Simulation summary

rock-salt TiC (Fm-3m), Ta substituting for Ti, 1 in 16; SevenNet-l3i5 (machine-learned potential); ΔE_sub: 0.14 eV
Lu2AlGaB8 (Amm2, orthorhombic); SevenNet-l3i5 (machine-learned potential); VRH shear modulus G: 101.4 GPa; E_Hill: 258.4 GPa; Γ-point frequency of the computational cell's topmost phonon branch: 995.2 cm⁻¹; energy of mixing ΔE_mix (reference states: LuAlB4 and LuGaB4, both in space group Cmmm): 2.542 meV atom⁻¹; Hill-averaged Poisson ratio: 0.275; longitudinal sound velocity v_l (polycrystalline): 6.650 km/s
K2NiF4-type distrontium ruthenate; GGA-PBE; atomic volume: 13.9 Å³/atom; vs experiment: volume 13.75 Å³/atom (diffraction)
ordered Si2.5Ge0.5N4 (Pm, monoclinic), C_N center (site 1 of 8), 1/16 substitution; MACE-MPA-0+D3(BJ) (machine-learned potential); ΔE_sub: 2.85 eV
CrB-type yttrium monosilicide; GGA-PBE; atomic volume: 21.7 Å³/atom
L10 PtNi (P4/mmm), (110) surface, 5.7 Å film; GGA-PBE; electronic DOS in a window of about ±0.2 eV centered on the Fermi energy: 2.328 states/eV per atom
SrAg2Hg (Cmcm), (001) surface, 15.1 Å film; RPBE; vacuum work function: 3.02 eV
Ti4IrNi3Si4 (Pm, monoclinic), V_Ti⁰ center (next to 2 Ir, 4 Ni and 5 Si), supercell of 24 atoms; r²SCAN; electronic DOS in a window of about ±0.4 eV centered on the Fermi energy: 0.652 states/eV per atom
PdSn4 (001) (Ccce, orthorhombic), 13.1-Å-thick slab; GGA-PBE; surface energy: 0.62 J/m^2
PtPdSe4 (P2/m), neutral Pd-on-Se antisite (next to 2 Pd and 1 Pt), 24-atom cell; r²SCAN; electronic DOS in a window of about ±0.4 eV centered on the Fermi energy: 0.315 states/eV per atom
Cu6SeS5 (P3m1, trigonal), V_Cu⁰ center (site 6 of 6), 36-atom supercell, referenced to the pure elements; PW91 (remark: doubtful: it includes the strain energy of another functional's geometry); defect formation energy: 0.85 eV
Y2ScInN4 (I-4m2, tetragonal), Si_In center, 1/4 substitution; GGA-PBEsol; ΔE_sub: -0.36 eV
CdZn5S3Se3 (P3m1, trigonal), P_S center (site 2 of 3), 1/9 substitution; GGA-PBE (remark: doubtful: the moment doesn't fit the electron count, so bands are partly filled on this k-mesh); theoretical width of the largest electronic gap close to E_F: 0.977 eV; theoretical energy gap between occupied and unoccupied states: 0.000 eV
GaSn (I-4m2), (100) surface, 16.6 Å film; GGA-PBE; electronic DOS in a window of about ±0.2 eV centered on the Fermi energy: 0.449 states/eV per atom
Ag2AlGaSe4 (I-4); MACE-MPA-0 (machine-learned potential); VRH shear modulus G: 16.02 GPa; E_Hill: 43.27 GPa; Γ-point frequency of the computational cell's topmost phonon branch: 325.7 cm⁻¹; energy of mixing ΔE_mix (reference states: AgGaSe2 and AgAlSe2, both in space group I-42d): -1.053 meV atom⁻¹; Hill-averaged Poisson ratio: 0.351; longitudinal sound velocity v_l (polycrystalline): 3.696 km/s
YCN (010) (C2/m, monoclinic), 9.3-Å-thick slab; GGA-PBEsol; ionisation energy: 2.80 eV
Ga2TeSe (P-3m1), sheet, 2 layers; PBE+D3(BJ); E_vac − E_CBM: 3.92 eV
Ca2AuN (P2_1/m, monoclinic), O_N center, 1/8 substitution; LDA (remark: doubtful: it includes the strain energy of another functional's geometry); ΔE_sub: -4.50 eV
WMoS3Se (Cm, monoclinic), sheet, 2-layer-thick film; PBE+D3(BJ) (remark: doubtful); electron effective mass: 0.80 m_e
orthorhombic palladium diselenide (Pbca, orthorhombic), Pd_Se⁰ center, 24-atom cell, Pd-rich growth conditions; PET-OMat-S (machine-learned potential) (remark: doubtful: it includes the strain energy of another functional's geometry); defect formation energy: 0.44 eV
Pb3SnTeS3 (P4/mmm, tetragonal); GGA-PBE; enthalpy of formation: -0.44 eV atom⁻¹
Ge2P2Te (P-3m1, trigonal), sheet, 2-layer-thick film; PBE+D3(BJ); nearest-neighbor distance averaged over all atoms: 2.425 Å; vertical height h between the lowest and highest atoms: 17.87 Å; mean spacing of neighbouring layers: 10.11 Å
TiTaSi4 (F222, orthorhombic), Zr_Ti center, 1/6 substitution; GGA-PBE; ΔE_sub: 0.14 eV
FeB-type hafnium monosilicide, V_Hf⁰ center, supercell of 32 atoms; GGA-PBEsol; electronic DOS in a window of about ±0.4 eV centered on the Fermi energy: 0.357 states/eV per atom
SrGaAl (11-20) (P-6m2, hexagonal), 10.9-Å-thick slab; GGA-PBEsol; vacuum work function: 3.72 eV
wurtzite InN (P63mc), (10-10) surface, 12.3 Å film; PBE+D3(BJ); ionisation energy: 5.10 eV
TiV2TaO8 (Pm); MACE-MPA-0 (machine-learned potential); VRH shear modulus G: 44.87 GPa; E_Hill: 123.5 GPa; Γ-point frequency of the computational cell's topmost phonon branch: 739.1 cm⁻¹; Hill-averaged Poisson ratio: 0.377; longitudinal sound velocity v_l (polycrystalline): 6.300 km/s; transverse wave speed c_T in a polycrystalline solid: 2.803 km/s
ScIn2GaO6 (R3, rhombohedral), Si_Ga center, 1/4 substitution; GGA-PBEsol; lattice constant a: 5.323 Å; c-axis lattice parameter: 14.24 Å; mean distance between the dopant and its 6 nearest neighbours: 1.843 Å; change in average atomic volume: -0.383 %
tetragonal diplatinum silicide; optB86b-vdW; electronic DOS in a window of about ±0.2 eV centered on the Fermi energy: 0.251 states/eV per atom; mean magnitude of the group velocity on the Fermi surface: 10.58 10⁵ m/s
TiMoN2 (10-10) (P-3m1, trigonal), 7.3-Å-thick slab; rVV10 (remark: doubtful: it includes the strain energy of another functional's geometry); surface energy: 2.33 J/m^2
Ti3Ag (Imm2, orthorhombic); PET-MAD-S 1.6 (machine-learned potential); enthalpy of mixing ΔH_mix with respect to pure P63/mmc titanium and P63/mmc silver: 94.23 meV atom⁻¹
PbSn2Se3 (11-20) (P-3m1, trigonal), 4.2-Å-thick slab; r²SCAN; ionisation energy: 4.88 eV